double perovskite La$_{2}$LiO$_{6}$Sb / r²SCAN / theoretical bandgap: 4.93 eV
F$_{6}$MnV in P4$_{2}$nm / r²SCAN+U / formation energy per atom: -2.99 eV atom⁻¹
P-aurous bromide / HSE06 / theoretical bandgap: 2.53 eV
Bi$_{4}$Cd$_{4}$Sn in I-4 / r²SCAN / average volume per atom: 42.8 Å³ per atom
Li6CuN3 in P2/c / r²SCAN / total magnetic moment per atom: 0.00 μB per atom
AlCuHf in Imma / r²SCAN / largest site-resolved magnetic moment: 0.49 Bohr magnetons / spontaneous magnetization: 0.23 T / magnitude of the spin polarisation of the Fermi-level density of states: 8 % / energy by which FM order is favored over the best competing order: 11 meV per magnetic atom
GePtZr in F-43m / r²SCAN / formation energy per atom: -1.12 eV atom⁻¹
Cl$_{5}$CsLa$_{2}$ in I4/mcm / r²SCAN / average volume per atom: 30.5 Å³ per atom
BeF$_{3}$O$_{2}$P in Ima2 / r²SCAN / mass density: 2.20 g cm⁻³ / energy above the lowest-energy combination of other phases: -35 meV atom⁻¹
Ba$_{2}$O$_{7}$Pb$_{2}$Sr in Pca2$_{1}$ / r²SCAN / total magnetic moment per atom: 0.00 μB per atom
caesium hexafluoroarsenate in P3m1, (11-20) surface plane, atoms: as cut / DD-RSH-CAM, with the vacuum from r²SCAN / E$_{vac}$ − E$_{VBM}$ (DD-RSH-CAM): 15.10 eV / EA (DD-RSH-CAM): 0.78 eV
CuGeHY in P-6m2 / r²SCAN / average volume per atom: 14.3 Å³ per atom
ZrSi in Pnma / PBEsol / average volume per atom: 17.3 Å³ per atom [measured: ZrSi (Cmcm): volume 17.49 Å³/atom (diffraction)]
Li2NiSn2 in I41/amd / r²SCAN / total magnetic moment per atom: 0.00 μB per atom
CaF$_{6}$LiY in P3 / r²SCAN / formation energy per atom: -4.09 eV atom⁻¹
Co$_{2}$O$_{6}$Te in P2 / r²SCAN+U / theoretical direct band gap: 1.11 eV
KCdInAs2 in I-4m2 / r²SCAN+rVV10 / formation energy per atom: -0.42 eV atom⁻¹
Na$_{2}$NiO$_{4}$Pd in P2/m / r²SCAN+U / total magnetic moment per atom: 0.00 μB per atom
C$_{4}$HfTa$_{2}$U in R-3m / r²SCAN (remark: the magnetic order is undecided) / largest site-resolved magnetic moment: 1.15 Bohr magnetons / spontaneous magnetization: 0.00 T / magnitude of the spin polarisation of the Fermi-level density of states: 0.0 % / energy by which FM order is favored over the best competing order: -1 meV per magnetic atom
manganese trihydroxide in P6$_{3}$ / r²SCAN+rVV10, harmonic / lowest zone-center optical phonon frequency from r2SCAN (imaginary modes shown as negative): -123 cm^-1 / max. phonon frequency at q = 0 (r2SCAN, without NAC): 3504 cm^-1 / DFT (r2SCAN) frequency of the lowest-lying period-doubling lattice mode (imaginary taken as negative): -75 cm^-1 / r2SCAN most negative phonon frequency (0 if no imaginary modes): -123 cm^-1 / maximum phonon frequency (r2SCAN): 3509 cm^-1
Cs$_{2}$NaS$_{4}$V in Fddd / r²SCAN+rVV10 / mass of sulfur liberated in step 1 relative to initial sample mass: 2.7 %
BaBe$_{2}$P$_{2}$ in P-3m1 / r²SCAN / formation energy per atom: -0.72 eV atom⁻¹
CaMn$_{2}$P$_{2}$ in I4/mmm / r²SCAN / theoretical direct band gap: 0.67 eV
F$_{3}$Fe$_{2}$O$_{4}$P in C2 / PBE / average volume per atom: 21.4 Å³ per atom
BaClLaS$_{2}$ in Pnma / r²SCAN+rVV10 / mass density: 4.51 g cm⁻³ / energy above the lowest-energy combination of other phases: 72 meV atom⁻¹ / cohesive energy: 5.39 eV atom⁻¹
CrMoO4 in P-421m / r²SCAN+U / largest site-resolved magnetic moment: 2.44 Bohr magnetons / spontaneous magnetization: 0.73 T / energy by which FM order is favored over the best competing order: 12 meV per magnetic atom
Ca$_{5}$Mn$_{4}$O$_{10}$ in C2, gap: HSE06, wavelength: 589, thickness: 500 / an independent-particle absorption spectrum (r²SCAN+U, shifted to HSE06's gap) / theoretical energy of the absorption threshold above the fundamental gap: 0.03 eV / difference in optical absorption threshold between polarizations: 0.04 eV / α at λ = 589 nm: 0.00 per μm / photovoltaic efficiency limit for an absorber thickness of 500 nm: 7.9 % / refractive index at 589 nm: 2.06 / Δn at 589 nm: 0.178
Li4MoO5 in I4 / r²SCANh / total magnetic moment per atom: 0.00 μB per atom
Sc(OH)F2 in Pmc21 / r²SCAN / average volume per atom: 12.6 Å³ per atom
antimony telluride iodide in P3m1 / HSE06 / theoretical direct band gap: 1.40 eV
C$_{2}$Na$_{2}$Pd in Pnnm / r²SCAN / mass density: 3.22 g cm⁻³ / energy above the lowest-energy combination of other phases: 37 meV atom⁻¹ / cohesive energy: 4.31 eV atom⁻¹
barium aluminum pentafluoride in Pnma / r²SCAN / mass density: 4.17 g cm⁻³ / energy above the lowest-energy combination of other phases: 16 meV atom⁻¹ / cohesive energy: 5.48 eV atom⁻¹ [measured: BaAlF5 (α, orthorhombic, P212121): density 4.53 g/cm³ (powder)]